Computed values

[optB88-vdW] anhydrite (CaSO4) (Cmcm), +0.5% biaxial strain in the (100) plane: volume per atom = 12.9 Å³ per atom; vs observed: unstrained CaSO4 (Cmcm): volume 12.73 Å³/atom (diffraction)
[r2SCAN] LaTaO4 (#65): volume per atom = 14.8 Å³ per atom; vs observed: LaTaO4 (Cmc21): volume 13.70 Å³/atom (diffraction)
[Stillinger-Weber (force field)] Hg2Zn2SeTe3 (#6), (001) plane strained biaxially by +1%: volume per atom = 29.8 Å³ per atom
[GFN1-xTB (tight binding)] InGa3O6 (R3), +3% biaxial strain in the (0001) plane: volume per atom = 11.5 Å³ per atom
[r2SCAN] Sn3Ge3Si6N16 (#1), (010) plane strained biaxially by -2.25%: volume per atom = 11.9 Å³ per atom
[PET-OMAD-S (machine-learned potential)] WHfS4 (#65): volume per atom = 19.9 Å³ per atom
[MACE-MPA-0 (machine-learned potential)] Ta2O5 (#59): volume per atom = 14.2 Å³ per atom; vs observed: Ta2O5 (Pmmm): volume 12.73 Å³/atom (diffraction)
[CHGNet 0.3.0 (machine-learned potential)] Mg2CdCo3O6 (P3m1): volume per atom = 10.4 Å³ per atom
[PBE] CuY2SnS6 (P-6m2): volume per atom = 23.9 Å³ per atom
[rVV10] WSeTe (#8): volume per atom = 24.0 Å³ per atom
[optB88-vdW] 1T-HfSe2 (#164): volume per atom = 25.7 Å³ per atom
[PW91] RuCuAl4 (P4/nmm), +2% biaxial strain in the (001) plane: volume per atom = 17.0 Å³ per atom
[PBEsol] Nb3Ru2Al7 (#69): volume per atom = 15.3 Å³ per atom
[LDA] SiGe7 (#25): volume per atom = 21.5 Å³ per atom
[PBEsol] hexagonal-diamond Ge (P63/mmc): volume per atom = 22.8 Å³ per atom; vs observed: Ge (Fd-3m): volume 22.64 Å³/atom (298 K, diffraction)
[PET-OMat-S (machine-learned potential)] V2O5 (#25): volume per atom = 11.0 Å³ per atom; vs observed: V2O5 (Pmmn): volume 12.65 Å³/atom (diffraction)
[PBE+D3(BJ)] VSnSe4 (#164), (0001) plane strained biaxially by -2.4%: volume per atom = 21.9 Å³ per atom
[PBEsol] NiCu5 (#12), (001) plane strained biaxially by -2%: volume per atom = 10.8 Å³ per atom
[r2SCAN] HfTi2SiO8 (#47): volume per atom = 10.4 Å³ per atom
[PBE+D3(BJ)] Au2BrF (#109): volume per atom = 22.2 Å³ per atom
[CHGNet 0.3.0 (machine-learned potential)] MnP-type NiSi (Pnma), +1.6% biaxial strain in the (001) plane: volume per atom = 12.2 Å³ per atom; vs observed: unstrained NiSi (Pnma): volume 12.09 Å³/atom (diffraction)
[PET-OMat-S (machine-learned potential)] alpha-Si3N4 (#159), (0001) plane strained biaxially by +0.5%: volume per atom = 10.7 Å³ per atom; vs observed: unstrained Si3N4 (P31c): volume 10.49 Å³/atom (diffraction)
[GFN1-xTB (tight binding)] In3AlGa2N6 (#157), [0001] axis strained uniaxially by +1.5%: volume per atom = 15.0 Å³ per atom
[LDA] Ti3IrSi4 (#6): volume per atom = 13.8 Å³ per atom
[r2SCAN] K2SeBr6 (Fm-3m), at 2 GPa: volume per atom = 29.2 Å³ per atom; vs observed: K2SeBr6 (Fm-3m) at ambient pressure: volume 30.91 Å³/atom (diffraction)
[rSCAN] wurtzite AlN, (11-20) plane strained biaxially by +2.4%: volume per atom = 10.7 Å³ per atom; vs observed: unstrained AlN (P63mc): volume 10.43 Å³/atom (diffraction)
[MACE-MPA-0 (machine-learned potential)] PtNi3 (P2/m), at 4 GPa: volume per atom = 12.3 Å³ per atom
[r2SCAN] diamond cubic Si: volume per atom = 20.1 Å³ per atom; vs observed: volume 20.02 Å³/atom (diffraction)
[PBEsol] ZrPtSi (#62), (001) plane strained biaxially by -3%: volume per atom = 15.5 Å³ per atom; vs observed: unstrained ZrPtSi (Pnma): volume 16.17 Å³/atom (295 K, diffraction)
[PET-MAD-S 1.6+D3(BJ) (machine-learned potential)] NaAgIn2S4 (#12): volume per atom = 20.3 Å³ per atom
[r2SCAN] HfZrWC (#187): volume per atom = 16.4 Å³ per atom
[PET-MAD-S 1.6 (machine-learned potential)] Li3TaO4 (#31): volume per atom = 11.2 Å³ per atom; vs observed: Li3TaO4 (C2/c): volume 9.43 Å³/atom (293 K, diffraction)